Computed values

niobium oxide arsenate (space group P4/n), (100) face, 16.5 Å thick layer by MS0 => theoretical smallest direct gap 3.072 eV
barium hexafluorosilicate (space group R-3m), (11-20) face, 10.8 Å thick layer by DFT (PBEsol) => theoretical smallest direct gap 7.235 eV
Au₂BaS₄Sn (space group I222), (010) face, 11.5 Å thick layer by r2SCAN+SOC => theoretical smallest direct gap 1.830 eV
N₆OP₄ (space group Pnnm), (010) face, 10.3 Å thick layer by HISS => theoretical smallest direct gap 4.705 eV
zincblende aluminum arsenide (space group F-43m) by HSE06@PBE => theoretical smallest direct gap 2.795 eV; vs experiment: smallest direct gap 2.9 eV (zinc blende, photoresponse of surface barrier contact)
ordered Mg₀.₄Cd₀.₆Te (space group Imm2), (100) face, 9.2 Å thick layer by hybrid DFT (HSE06) => theoretical smallest direct gap 2.656 eV; vs experiment: Mg0.4Cd0.6Te (alloy, F-43m): band gap 2.35 eV (film, 5 K)
AlSbTeZn (space group R3m), (11-20) face, 8.7 Å thick layer by DFT (r2SCAN) => theoretical smallest direct gap 1.984 eV
tin sesquioxide (space group C2/m), 2D form, 2-layer by rVV10 => theoretical smallest direct gap 1.942 eV